Calculated properties

When InAl<sub>4</sub>As<sub>4</sub>Sb [R3m] (-1% (0001) biaxial strain) is calculated with HSE, the atomic volume is 24.8 Å³/atom.
We ran vdW-DF3-opt1 on Li<sub>3</sub>MgRh<sub>4</sub>Zn<sub>4</sub> [Cm] and found that its atomic volume is 13.3 Å³/atom.
When Ca<sub>2</sub>Ag [P-62m] is calculated with r²SCAN, the atomic volume is 30.7 Å³/atom.
We ran r²SCAN on Zr<sub>4</sub>O<sub>2</sub>SbS [P-6m2] and found that its atomic volume is 16.2 Å³/atom.
When Ba<sub>3</sub>Ga<sub>4</sub>Si<sub>2</sub> [C2/m] is calculated with GGA-PBEsol, the atomic volume is 26.9 Å³/atom.
Experiment gives PdSe (P42/mbc) a volume of 19.50 Å³/atom (153 K, diffraction). When PdSe (palladium monoselenide) [R-3m] is calculated with r2SCAN+rVV10, the atomic volume is 19.3 Å³/atom.
We ran SevenNet-0 (machine-learned potential) on CsLaSn<sub>2</sub>O<sub>6</sub> [P4/mmm] (uniaxially strained by -1.5% along [001]) and found that its atomic volume is 14.2 Å³/atom.
When CuAl2S3I [Cm] (+4.5% uniaxial strain along [100]) is calculated with r2SCAN+D4, the atomic volume is 22.6 Å³/atom.
We ran PET-OMAD-S (machine-learned potential) on TaNbO5 [Pm] (at 10 GPa) and found that its atomic volume is 12.1 Å³/atom.
When MnCoPd<sub>2</sub>Ge<sub>8</sub> [I4mm] is calculated with r²SCAN (remark: not the ground state), the atomic volume is 16.4 Å³/atom.
When CsNa<sub>2</sub>PSe<sub>4</sub> [I-42m] is calculated with HSE, the atomic volume is 31.6 Å³/atom.
Measurements on HfO2 (P21/c) find a volume of 11.53 Å³/atom (diffraction). We ran SevenNet-0 (machine-learned potential) on HfO<sub>2</sub> (hafnium(IV) oxide) [Pbcn] and found that its atomic volume is 12.4 Å³/atom.
When Cd2Nb2O7 (Fd-3m) is measured, the volume is 12.67 Å³/atom (diffraction). We ran HSE on Cd<sub>2</sub>Nb<sub>2</sub>O<sub>7</sub> (cadmium niobate) [C2/m] and found that its atomic volume is 15.5 Å³/atom.
When Ti<sub>3</sub>Ni<sub>4</sub>Ge<sub>4</sub> [Immm] (+0.5% (001) biaxial strain) is calculated with GGA-PBEsol, the atomic volume is 13.6 Å³/atom.
When MgCdHg<sub>2</sub>Te<sub>4</sub> [P3m1] is calculated with GGA-PBEsol, the atomic volume is 34.2 Å³/atom.
In the lab, CdS (F-43m) shows a volume of 24.81 Å³/atom (diffraction). When CdS [P63mc] is calculated with GGA-PBEsol, the atomic volume is 24.8 Å³/atom.
We ran r²SCAN on Ti<sub>4</sub>FeCu<sub>3</sub> [P4/mmm] (remark: doubtful) and found that its atomic volume is 14.1 Å³/atom.
We ran PET-OMat-S (machine-learned potential) on La<sub>2</sub>Ir<sub>3</sub>RhGe<sub>4</sub> [P-4m2] (under 10 GPa) and found that its atomic volume is 17.9 Å³/atom.
When V2Nb2CN [P3m1] is calculated with OFR2, the atomic volume is 12.2 Å³/atom.
When V<sub>3</sub>W [Immm] is calculated with GGA-PBEsol, the atomic volume is 13.6 Å³/atom.
We ran PET-OMat-S (machine-learned potential) on CaCuZnGe<sub>2</sub> [I-4m2] and found that its atomic volume is 18.5 Å³/atom.
We ran rVV10 on C8H7SbTe2 [P21] and found that its atomic volume is 14.1 Å³/atom.
We ran PET-OMat-S+D3(BJ) (machine-learned potential) on C5H4N2O3Se2 [P-1] (at 2 GPa) and found that its atomic volume is 10.6 Å³/atom.
We ran PET-MAD-S 1.6+D3(BJ) (machine-learned potential) on Hg2PbTe3 [Cmc21] and found that its atomic volume is 38.1 Å³/atom.
When Hg<sub>3</sub>S<sub>2</sub>Se [I-4m2] is calculated with GGA-PBEsol, the atomic volume is 26.6 Å³/atom.
We ran GGA-PBEsol on Pt5Li4 [I4/mmm] and found that its atomic volume is 14.2 Å³/atom.
We ran EAM (force field) on Ta<sub>4</sub>Co<sub>7</sub>Ag [R-3m] (uniaxially strained by -2% along [1-100]) and found that its atomic volume is 13.6 Å³/atom.
When Tl<sub>2</sub>SeCl<sub>4</sub>Br<sub>2</sub> [I4/mmm] (+1.5% (001) biaxial strain) is calculated with r²SCAN, the atomic volume is 28.9 Å³/atom.
Experimentally, MnTe (P63/mmc) has a volume of 24.89 Å³/atom (diffraction). We ran LDA on MnTe [P63/mmc] and found that its atomic volume is 21.5 Å³/atom.
We ran LDA on SrSn<sub>2</sub>Te<sub>3</sub> [Immm] and found that its atomic volume is 32.0 Å³/atom.
We ran GGA-PBEsol on Mn<sub>2</sub>Fe<sub>3</sub>Co<sub>2</sub>Ni<sub>3</sub> [P4/mmm] and found that its atomic volume is 10.4 Å³/atom.
When Ti<sub>2</sub>Co<sub>3</sub>Ga [R-3m] is calculated with WC, the atomic volume is 12.6 Å³/atom.